Calculated properties

crystal & symmetry & case & measured & functional & remark & result \\
\hline
AlVCl$_{6}$ & No. 148 & - & - & DFT-PBEsol & - & heat of formation -1.3 eV per atom \\
SrCa2NSb & P4/mmm & - & - & DFT-PBEsol & - & elastic stiffness constant C$_{33}$ 127.0 GPa; elastic stiffness constant C$_{44}$ 42.22 GPa; Poisson's ratio (Voigt–Reuss–Hill average) 0.174; speed of sound (longitudinal, polycrystalline) 5.375 km s⁻¹; shear sound speed (polycrystalline) 3.377 km s⁻¹; θ$_{D}$ from the mean sound velocity 384.6 K \\
Ti$_{2}$Mo$_{2}$C$_{3}$ & No. 12 & +2.25% (001) biaxial strain, out-of-plane dimension fixed & - & DFT-PBEsol & - & average DOS within approximately ±0.2 eV of the Fermi level 0.405 states/eV per atom; E$_{strain}$ 19.06 meV/atom; mean in-plane stress σ$_{∥}$ (positive = tensile) 11.46 GPa \\
CdZnSn$_{2}$Sb$_{4}$ & No. 82 & - & - & SevenNet-l3i5 (machine-learned potential) & - & heat of formation -0.1 eV per atom \\
YPd2Al & P63/mmc & - & - & optB86b-vdW & - & atomic volume 19 A^3/atom \\
CuZn2Ga & P63/mmc & - & - & PET-OMat-S (machine-learned potential) & - & elastic stiffness constant C$_{44}$ 16.62 GPa; Poisson's ratio (Voigt–Reuss–Hill average) 0.368; speed of sound (longitudinal, polycrystalline) 3.856 km s⁻¹; shear sound speed (polycrystalline) 1.760 km s⁻¹; θ$_{D}$ from the mean sound velocity 238.9 K \\
MgHg$_{2}$ZnTe$_{4}$ & No. 160 & - & - & DFT-HSE06 & - & atomic volume 33 A^3/atom \\
RbHg$_{2}$InSe$_{4}$ & No. 23 & using the CsHg$_{2}$InSe$_{4}$ cell parameters & - & r2SCAN+rVV10 & - & calculated smallest valence-to-conduction band gap at the same k-point 1.828 eV \\
Ge$_{5}$Si & No. 156 & uniaxial strain ε = +0.8% along [0001] & - & GFN1-xTB (tight binding) & - & E$_{strain}$ 0.527 meV/atom; uniaxial normal stress (compression negative) 0.849 GPa \\
ScZrRhCu & No. 216 & - & - & LDA+SOC & - & average DOS within approximately ±0.2 eV of the Fermi level 0.778 states/eV per atom; average Fermi velocity 3.739 10⁵ m/s \\
Be$_{2}$SbN$_{3}$ & No. 36 & - & - & G0W0+BSE & - & real part of the complex refractive index at 589 nm with excitonic effects 2.447 \\
LaInSe$_{3}$ & No. 62 & - & - & DFT-r2SCAN & - & hole conductivity effective mass (directional harmonic mean) 0.436 m_e \\
BeZn$_{5}$S$_{6}$ & No. 156 & - & - & DFT-r2SCAN & - & density ρ 3.899 g/cm³; ⟨d$_{NN}$⟩ 2.276 Å; a-axis lattice constant 3.746 Å; c lattice constant 18.51 Å; average S-site bond length (4 nearest neighbors) 2.302 Å \\
ordered Hg$_{0.5}$Zn$_{0.5}$S & No. 156 & - & - & DFT (LDA) & doubtful: the gap is so narrow that the bands may be crossed or inverted & calculated smallest valence-to-conduction band gap at the same k-point 0.091 eV \\
IrAuSn$_{4}$ & No. 123 & - & - & DFT-r2SCAN & - & density ρ 10.32 g/cm³; ⟨d$_{NN}$⟩ 2.795 Å; a-axis lattice constant 4.592 Å; c lattice constant 6.589 Å; average Ir-site bond length (8 nearest neighbors) 2.779 Å \\
MoAlB$_{4}$ & No. 191 & - & - & WC & doubtful: it includes the strain energy of another functional's geometry & heat of formation -0.2 eV per atom \\
Cu$_{3}$VS$_{3}$Se & No. 160 & - & - & DFT-r2SCAN & - & heat of formation -0.7 eV per atom \\
Ca$_{3}$Sn$_{2}$O$_{7}$ & No. 65 & - & - & DD-r2SCANH & - & calculated smallest valence-to-conduction band gap at the same k-point 5.092 eV \\
Ga3AlBN5 & R3m & - & - & DFT-HSE06 & - & average electron effective mass 0.28 m_e \\
TiCuB & P-3m1 & - & - & MACE-MPA-0 (machine-learned potential) & - & lowest zone-centre optic mode frequency (negative when imaginary) 83.17 cm⁻¹ \\
B$_{3}$PAsSb & No. 156 & under 8 GPa & - & N12 & - & lowest zone-centre optic mode frequency (negative when imaginary) 103.1 cm⁻¹ \\
lithia (Li$_{2}$O) & No. 225 & uniaxial strain ε = +0.5% along [001] & unstrained Li2O (Fm-3m): volume 8.22 Å³/atom (diffraction) & DFT-PBEsol & - & atomic volume 8 A^3/atom \\
MgAg$_{2}$SnSSe$_{3}$ & No. 8 & - & - & PET-OMat-S (machine-learned potential) & - & heat of formation -0.5 eV per atom \\
IrGe$_{2}$ & No. 225 & - & - & DFT (LDA) & - & average DOS within approximately ±0.2 eV of the Fermi level 0.391 states/eV per atom \\